Computed values

According to HSE, YScZnIn (P42/mmc) has a V/N of 23 A^3/atom. According to GGA-PBEsol, NiFe4 (R-3m) (remark: doubtful) has a V/N of 10 A^3/atom. Experiment gives SrHI (P4/nmm) a volume of 26.91 Å³/atom (diffraction). According to HSE06+D3, strontium hydride iodide (SrHI) (P4/nmm) has a V/N of 27 A^3/atom. At the MACE-MPA-0 (machine-learned potential) level, Pd2Pt2MoCr (Pmm2) shows a V/N of 15 A^3/atom. According to r²SCAN, Ti3Zr2C4N (Immm) has a V/N of 11 A^3/atom. According to rev-vdW-DF2, YLuCl2Br4 (C2) has a V/N of 32 A^3/atom. According to GGA-PBEsol, Pd2CaSrO6 (Amm2) has a V/N of 12 A^3/atom. According to GGA-PBEsol, TiNi2Si2 (P4/nmm) has a V/N of 13 A^3/atom.